Simulation summary

At the LDA level, Ti2HfGa5 [#107] shows a ΔE_f of -0.4 eV/atom. According to r2SCAN, C54-titanium disilicide (under biaxial strain of +2% in the (010) plane) has a longest Ti bond length in the first coordination shell of 2.779 Å and a strain perpendicular to the (010) plane of -0.253 %. At the SevenNet-l3i5 (machine-learned potential) level, CoAg3Zn4 [#123] shows a bulk modulus of 103 GPa. According to PBEsol+SOC, CoAg2Cu [P4/mmm] has a magnetic moment per atom of 0.4 μB/atom. According to LAK, WMo2Pt [#40] has a density of electronic states g(E) within roughly 0.2 eV on either side of the Fermi level of 0.911 states/eV per atom. At the MACE-MPA-0 (machine-learned potential) level, CdMg2O3 [#156] shows a mean atomic volume of 14 Å³/atom. At the r2SCAN level, potassium hydrogen sulfide (KHS) [#11] shows a theoretical density of 1.726 g cm⁻³, an avg. NN distance r_NN of 1.874 Å, a unit-cell parameter a of 4.351 Å, a lattice parameter b of 4.931 Å, a lattice constant c of 6.588 Å and a conventional unit-cell parameter β of 100.8 degrees. Experiment gives it a = 4.306, b = 4.91, c = 6.538 Å (4 K, neutron powder diffraction, on the paper's own axes). Experiment gives KHS (B22, R-3m) a density of 1.71 g/cm³. At the r2SCAN level, VSn [#166] shows a theoretical density of 7.871 g cm⁻³, an avg. NN distance r_NN of 2.838 Å, a unit-cell parameter a of 3.046 Å, a lattice constant c of 13.36 Å and a shortest Sn nearest-neighbor distance of 2.838 Å. At the HSE06 level, scandium(III) sulfide (Sc2S3) [#148] (at 1.5 gigapascals) shows a calculated E_g^dir of 2.790 eV. In experiments on Sc2S3 (Fddd) at ambient pressure, the band gap is 2.8 eV. At the PBEsol level, Ga7P4As2Sb [R3m] (remark: without LO-TO splitting) shows a highest optical phonon frequency at Γ of 367 cm⁻¹. At the HSE06 level, Cu3NiAl8 [Pm-3m] (remark: without LO-TO splitting) shows a highest optical phonon frequency at Γ of 327 cm⁻¹. According to HSE06, Ca6ZrSe8 [#225] (under biaxial strain of -2.25% in the (001) plane) has a calculated bandgap of 2.5 eV. At the PBEsol level, RhPdZnGa [#216] shows a mean atomic volume of 14 Å³/atom. At the PET-OMat-S (machine-learned potential) level, AgCu2Pt [#119] (remark: without LO-TO splitting) shows a highest optical phonon frequency at Γ of 202 cm⁻¹. At the MN15-L level, Ga2AlN3 [#157] shows a calculated E_g^dir of 3.177 eV. In experiments on Ga2AlN3 (alloy, P63mc), the band gap is 4.09 eV (film, photoluminescence peak). According to r²SCAN+D3(BJ)-ATM, AgCd2AlTe4 [#121] has a mean electronic dielectric constant ε_∞ of 7.532 and a polarization-averaged long-wavelength refractive index of 2.744. According to rVV10, Ti3STe5 [#156] (keeping the Hf3STe5 lattice) has a density of electronic states g(E) within roughly 0.2 eV on either side of the Fermi level of 0.671 states/eV per atom. At the MS-B86bl level, LuAg2GaS4 [I-4] shows a hole effective mass (harmonic mean over directions) of 2.161 mₑ. According to HISS, Ag2CdI4 [I-42m] has a lowest optical phonon frequency at Γ (imaginary shown as negative) of 29.99 cm⁻¹. According to WC, Y3AlSb4 [#160] has a conduction-band effective mass of 0.13 mₑ. According to CHGNet 0.3.0 (machine-learned potential), Ca2Co3Au [R-3m] (-1% biaxial strain in the (10-10) plane) has a lowest optical phonon frequency at Γ (imaginary shown as negative) of -76.87 cm⁻¹. According to PBEsol, SrPbF4 [#166] has a polarization-averaged long-wavelength refractive index of 1.684 and a birefringence Δn (n_e − n_o) of -0.016. According to PBEsol, ZnSbO2I [#11] has a mean atomic volume of 20 Å³/atom. At the HSE06 level, hexagonal Ti3Sn shows a mean atomic volume of 18 Å³/atom. According to rVV10, In3AlS6 [Cm] has a ΔE_f of -0.8 eV/atom. At the r²SCAN+D3(BJ) level, SrV2PdS8 [#147] (remark: doubtful) shows a static dielectric constant κ of 26. At the LDA level, KAuSe2 [#127] (under biaxial strain of -3% in the (100) plane) shows a calculated bandgap of 0.7 eV. At the PBEsol level, L21 TaNi2Ga (keeping the HfNi2Ga lattice) (remark: without LO-TO splitting) shows a highest optical phonon frequency at Γ of 179 cm⁻¹. At the LDA level, Ag2CuZn [#99] (keeping the Ir2CuZn lattice) (remark: doubtful: it relaxed to a cell whose proportions differ from the given one's by over 8%) shows a density of electronic states g(E) within roughly 0.2 eV on either side of the Fermi level of 0.242 states/eV per atom and an average Fermi velocity of 11.86 10⁵ m/s. At the PBEsol level, La3LuNa4O4 [#107] shows a calculated bandgap of 0.0 eV. According to MVS, CsAcSe2 [#194] has a calculated bandgap of 3.2 eV. According to HSE06, ScTi2N [Cmmm] has a bulk modulus of 131 GPa.